Calculated properties

When monoclinic CaTeO4 [P2/c, no. 13] is calculated with DFT-HSE06 (remark: without LO-TO splitting), the top zone-centre optical mode is 822 1/cm. We ran r2SCANh on trigonal Os2SrO6 [P-31m, no. 162] and found that its volume per atom is 13.8 Å3/atom. When cubic In4CaSrO8 [F-43m, no. 216] (on the lattice of SrCaSc4O8) is calculated with r2SCAN+D3(BJ)-ATM (remark: without LO-TO splitting), the top zone-centre optical mode is 674 1/cm. When SiGe3O8 [P-4] (+2.4% biaxial strain in the (001) plane) is calculated with DFT-HSE06, the strain perpendicular to the (001) plane is -1.723 %. We ran optPBE-vdW on monoclinic PbK2Br4 [C2/m, no. 12] (remark: doubtful: it relaxed to a cell whose proportions differ from the given one's by over 8%) and found that its lowest zone-centre optic mode frequency (negative when imaginary) is 39.73 1/cm. We ran DFT-PBEsol on orthorhombic Hf2BiNaO6 [Imm2, no. 44] and found that its ⟨ε∞⟩ is 5.361 and its zero-frequency electronic refractive index (directional average) is 2.315. When CaCN2 [C2/m] is calculated with PET-OMAD-S (machine-learned potential), the volume per atom is 14.3 Å3/atom. In experiments on CaCN2 (R-3m), the volume is 14.54 Å³/atom (diffraction). We ran DFT-PBEsol on monoclinic ZnSiAsSb [Cc, no. 9] and found that its lowest zone-centre optic mode frequency (negative when imaginary) is 60.65 1/cm. When trigonal LaCa2S3 [P-3m1, no. 164] is calculated with r2SCAN+SOC, the formation enthalpy is -2.43 eV per atom. When monoclinic AgLi3Ge2O6 [P21, no. 4] is calculated with SevenNet-0 (machine-learned potential) (remark: doubtful: the cell and its end members may not have kept one structure), the alloy formation enthalpy from the P212121 parent compounds Ag2GeO3 and Li2GeO3 is 5.580 meV/atom. We ran DFT-PBEsol on Zn3CdAs4P4 [P1] and found that its calculated bandgap energy is 0.52 eV. When LiYAuTl [F-43m] is calculated with PET-OMat-S (machine-learned potential), the compression modulus is 69 GPa.